Q: What does r2SCAN give for La2Ti2SiO9 (space group C2/m)?
A: The atomic volume is 12.5 Å3/atom.
Measurements on it find a volume of 12.42 Å³/atom (diffraction).

Task: estimate the r2SCAN result for LaMg6Ge2 (space group C2/m).
Answer: atomic volume 22.6 Å3/atom

Q: What does r2SCAN give for Zr2MoIn (space group P4/mmm)?
A: The atomic volume is 20.4 Å3/atom.

Task: estimate the r2SCAN result for zinc blende InAs.
Answer: atomic volume 28.5 Å3/atom
Experimentally, it has a volume of 27.79 Å³/atom (diffraction).

Task: estimate the r2SCAN result for Mg5Ta3N8 (space group R-3m).
Answer: atomic volume 10.4 Å3/atom

Q: What does r²SCAN+rVV10 give for ordered ZnTe0.5Se0.5 (space group R3m)?
A: The atomic volume is 25.2 Å3/atom.

Q: What does r2SCAN give for BaTe2 (space group I4/mcm)?
A: The atomic volume is 39.5 Å3/atom.

Task: estimate the r2SCAN result for delta-WN (space group P-6m2).
Answer: atomic volume 10.2 Å3/atom
Experimentally, it has a volume of 10.23 Å³/atom (diffraction).

Task: estimate the r2SCAN result for cubic perovskite BaNbO3 (space group Pm-3m).
Answer: atomic volume 13.8 Å3/atom
Experimentally, it has a volume of 13.18 Å³/atom (diffraction).

Q: What does r2SCAN give for CsCl-type TiBe?
A: The atomic volume is 12.6 Å3/atom.

Q: What does r²SCAN+rVV10 give for bcc La?
A: The atomic volume is 37.4 Å3/atom.
In experiments on La (Fm-3m), the volume is 37.30 Å³/atom (diffraction).

Task: estimate the r2SCAN result for CoTe (space group P6_3/mmc).
Answer: atomic volume 18.6 Å3/atom

Task: estimate the r2SCAN result for In2AlN3 (space group Cmc2_1).
Answer: atomic volume 13.6 Å3/atom

Q: What does r2SCAN give for CuCdAlTe3 (space group Cm)?
A: The atomic volume is 29.8 Å3/atom.

Q: What does r2SCAN give for La3Ni4P4 (space group Immm)?
A: The atomic volume is 17.3 Å3/atom.

Task: estimate the r2SCAN result for PuGaSb2 (space group C222_1).
Answer: atomic volume 26.1 Å3/atom

Task: estimate the r2SCAN result for Mo5As4 (space group I4/m).
Answer: atomic volume 16.9 Å3/atom

Task: estimate the r2SCAN result for Sr3TeO6 (space group P2_1/c).
Answer: atomic volume 14.9 Å3/atom
When Sr3TeO6 (P-1) is measured, the volume is 14.36 Å³/atom (296 K, diffraction).

Task: estimate the r2SCAN result for Ti3Si (space group Pm-3m).
Answer: atomic volume 15.5 Å3/atom

Q: What does r2SCAN give for HfCuGeAs (space group P4/nmm)?
A: The atomic volume is 16.4 Å3/atom.

Task: estimate the r2SCAN result for TiP (space group P6_3/mmc).
Answer: atomic volume 15.5 Å3/atom

Task: estimate the r2SCAN result for Hf2Si (space group I4/mcm).
Answer: atomic volume 18.5 Å3/atom

Task: estimate the r2SCAN result for ZrNi2Si3 (space group I4/mmm).
Answer: atomic volume 13.9 Å3/atom

Task: estimate the r2SCAN result for Mg3WO6 (space group P21/c).
Answer: atomic volume 10.2 Å3/atom

Q: What does r2SCAN give for Sc9Al3O2 (space group P-3m1)?
A: The atomic volume is 18.3 Å3/atom.

Q: What does r2SCAN give for La4Ga3Ge (space group Pmm2)?
A: The atomic volume is 27.9 Å3/atom.

Q: What does r2SCAN give for GaNbF6 (space group R-3)?
A: The atomic volume is 17.6 Å3/atom.

Task: estimate the r2SCAN result for Heusler Fe2TiGa.
Answer: atomic volume 13.2 Å3/atom
Experiment gives it a volume of 12.54 Å³/atom (diffraction).

Task: estimate the r2SCAN result for La5Si3 (space group P63/mcm).
Answer: atomic volume 30.2 Å3/atom
In experiments on La5Si3 (I4/mcm), the volume is 28.05 Å³/atom (diffraction).

Task: estimate the r2SCAN result for FeCo4Ni7 (space group P-1).
Answer: atomic volume 10.7 Å3/atom

Task: estimate the r2SCAN result for Ca3WO6 (space group P2_1/c).
Answer: atomic volume 12.8 Å3/atom
When it is measured, the volume is 12.91 Å³/atom (diffraction).

Q: What does PBEsol give for ordered Sr0.5Ca0.5Al2 (space group Imm2)?
A: The atomic volume is 23.3 Å3/atom.